Computed values

Compound; Space group; Case; Theory; Remark; Result; experiment
Ca₆O₈Ti; No. 225; -; SCAN; doubtful: it includes the strain energy of another functional's geometry; formation energy -3.36 eV per atom; -
BaCa₃Ge₈; No. 155; -; PET-MAD-S 1.6 (machine-learned potential); -; volume 24.8 Å³ per atom; -
CdCu₂GeTe₄; No. 121; P = 1 GPa; GGA-PBEsol; -; lowest optical phonon at the zone centre (negative if imaginary) 38.91 cm⁻¹; -
antiperovskite Mn₃NZn; -; -; mBEEF; -; magnetic moment 2.05 μB per atom; -
LiGeNO; Pmmn; -; MACE-MPA-0+D3(BJ) (machine-learned potential); -; formation energy -1.21 eV per atom; -
FeTaO₄ (iron orthotantalate); No. 119; -1.2% equibiaxial strain in (001); r²SCAN+rVV10; -; "energy relative to the unstrained cell 3.602 meV/atom; mean in-plane stress, positive in tension -3.914 GPa"; -
AlSb; P63/mmc; -; MACE-MPA-0 (machine-learned potential); without LO-TO splitting; highest zone-center phonon 223 cm⁻¹; AlSb (F-43m): highest zone-centre phonon = 319 cm⁻¹ (infrared reststrahlen reflectivity)
CaZrF₆ (calcium zirconium hexafluoride); No. 148; -; rSCAN; -; computed smallest direct gap 7.775 eV; -
KLaSe₂; No. 194; -; GGA-PBEsol; without LO-TO splitting; highest zone-center phonon 189 cm⁻¹; -
γ'-MoC; P63/mmc; at 12 GPa; r²SCAN; without LO-TO splitting; highest zone-center phonon 734 cm⁻¹; -
F₆HfHg; No. 148; -; r²SCAN; doubtful: it relaxed to a cell whose proportions differ from the given one's by over 8%; volume 15.8 Å³ per atom; -
AlGaIr₂; No. 123; same cell size and shape as Co₂GaAl; LDA; -; "density of states within about 0.2 eV of the Fermi level 0.233 states/eV per atom; mean Fermi velocity 4.360 10⁵ m/s"; -
Cd₅Se₂Te₄Zn; No. 156; -; GGA-PBEsol; doubtful: the gap is so narrow that the bands may be inverted; electron effective mass 0.05 electron masses; -
KLiS; P-6m2; -; GGA-PBEsol; -; bulk modulus 29 GPa; -
Fe₄W; No. 139; -; HISS; doubtful: it relaxed to a cell whose proportions differ from the given one's by over 8%; volume 13.5 Å³ per atom; -
BeZnHgTe3; Cc; -; SevenNet-l3i5 (machine-learned potential); -; "shear modulus (Hill average) 18.14 GPa; Young's modulus (Hill average) 47.77 GPa; Poisson's ratio (Hill average) 0.317; longitudinal speed of sound in a polycrystal 3.303 km/s; transverse speed of sound in a polycrystal 1.711 km/s; elastic Debye temperature 184.8 K"; -
Co2LiSn; Fm-3m; -; HSE12s; doubtful: a missing or small moment may come from starting with too little spin, or none; "density of states within about 0.2 eV of the Fermi level 0.266 states/eV per atom; shear modulus (Hill average) 88.54 GPa; Young's modulus (Hill average) 219.5 GPa; elastic constant C11 221.2 GPa; elastic constant C12 100.0 GPa; elastic constant C44 114.2 GPa"; -
AsBrClCuLi₄; No. 44; -; r²SCAN; -; electron effective mass 0.60 electron masses; -
BaYZn; No. 123; -; r²SCAN; -; "density of states within about 0.2 eV of the Fermi level 1.121 states/eV per atom; Drude plasma energy (mean over directions) 2.746 eV; Drude plasma energy (in the basal plane) 3.036 eV; Drude plasma energy (along c) 2.046 eV; resistivity times mean free path, ρλ (mean over directions) 20.81 10⁻¹⁶ Ω m²; resistivity times mean free path, ρλ (in the basal plane) 17.56 10⁻¹⁶ Ω m²"; -
AgAl₃PtRu; No. 38; -; HISS+SOC; -; density of states within about 0.2 eV of the Fermi level 0.348 states/eV per atom; -
Li₃SbS₄ (lithium tetrathioantimonate); No. 215; -0.5% equibiaxial strain in (001); GGA-PBEsol; doubtful; static dielectric constant 7.1; -
CuK₄O₂RbTe; No. 123; -; GGA-PBEsol; without LO-TO splitting; highest zone-center phonon 627 cm⁻¹; -
Mg₂SeTe; No. 122; -1.5% equibiaxial strain in (100); HSE03; -; computed band gap 3.04 eV; -
HfNZr; No. 156; -; RPA@r²SCAN; -; formation energy -1.26 eV per atom; -